matlockite-type BaIF (P4/nmm): theory against experiment

Static dielectric constant. Calculations give 9.197 with DFT (r2SCAN), 10.36 with DFT-PBE, 9.748 with DFT-PBEsol and 8.71 with r2SCAN and r2SCAN+rVV10. In the lab it is 8.8.

Lattice constant a. Calculations give 4.637 Å with DFT-PBE, 4.613 Å with DFT-PBEsol and 4.671 Å with DFT (r2SCAN). Experiment gives 4.654 Å and 4.66 Å (E0_1 type).

Volume. Calculations give 26.78 Å³/atom with DFT (LDA), 30.08 Å³/atom with PW91, 29.77 Å³/atom with hybrid DFT (HSE06), 28 Å³/atom with DFT-PBEsol, 28.94 Å³/atom with PET-OMat-S+D3(BJ) (machine-learned potential), 30.57 Å³/atom with PET-OMat-S (machine-learned potential), 28.81 Å³/atom with PBE+D3(BJ), 29.58 Å³/atom with PBE0, 29.25 Å³/atom with DFT (r2SCAN), 27.63 Å³/atom with HSE06+D3, 30.37 Å³/atom with DFT-PBE, 28.52 Å³/atom with PBE+D3, 26.79 Å³/atom with PBEsol+D3(BJ) and 27.48 Å³/atom with PBEsol+D3. In the lab it is 28.74 Å³/atom (diffraction).

C66. Calculations give 27.1 GPa with r2SCAN+rVV10. Experiment gives 24.3 GPa (sound velocities).

Lattice constant c. Calculations give 8.388 Å with DFT-PBE, 8.037 Å with DFT (r2SCAN) and 7.897 Å with DFT-PBEsol. In the lab it is 7.95 Å (E0_1 type).

Bulk modulus. Calculations give 19 GPa with hybrid DFT (HSE06), 35 GPa with r2SCAN+rVV10, 33.64 GPa with DFT-PBEsol, 29 GPa with DFT (r2SCAN) and 29.31 GPa with PET-OMAD-S (machine-learned potential). Experiment gives 36 GPa (powder, high-pressure X-ray diffraction) and 47 GPa.